First-principles data

With PBE+D3(BJ), we obtain for TiSn3S4Se4 (P3m1, trigonal) (biaxially strained by +1.5% in the (0001) plane, cell otherwise fixed) (remark: doubtful: the gap is so narrow that the bands may be inverted) an electron effective mass of 0.58 mₑ.

Calculations on ordered PtGe0.5Si0.5 (Pmc21, orthorhombic) (uniaxial strain ε = -1.6% along [100]) with WC yield a calculated E_g of 0.00 eV.

Calculations on ScGaN2 (P4/mmm) (-0.8% uniaxial strain along [110]) with DFT-PBE yield a strain averaged over the two transverse directions of 0.228 %.

With PET-OMat-S (machine-learned potential), we obtain for IrCo2Ni (P3m1, trigonal) an elastic constant C44 of 83.01 GPa, a Poisson's ratio (Voigt–Reuss–Hill average) of 0.288, a longitudinal acoustic velocity (polycrystalline average) of 5.228 km s⁻¹, a v_t (polycrystal) of 2.854 km s⁻¹ and a Debye characteristic temperature from elastic data of 413.2 K.

Calculations on GaSn (P63/mmc, hexagonal) with DFT-PBE yield a mass per unit volume of 6.250 g cm⁻³, a nearest-neighbor distance averaged over all atoms of 2.945 Å, a cell parameter a of 4.389 Å, a lattice parameter c of 6.002 Å and a minimum nearest-neighbour distance for Sn of 2.945 Å.

Calculations on LaNiLi (P-62m, hexagonal) (uniaxial strain ε = -1.2% along [0001]) with PET-MAD-S 1.6 (machine-learned potential) yield a volume of 20.1 Å^3/atom.

Calculations on rock-salt SrO (Fm-3m) (+2% uniaxial strain along [001]) with DFT-PBEsol (remark: without LO-TO splitting) yield an ω_max(Γ) of 218 cm-1. When unstrained SrO (Fm-3m) is measured, the highest zone-centre phonon is 224.2 cm⁻¹ (TO mode).

Calculations on WO3 (Pm-3m, cubic) (under biaxial strain of +0.5% in the (001) plane) with DFT-PBE (remark: without LO-TO splitting) yield an ω_max(Γ) of 559 cm-1.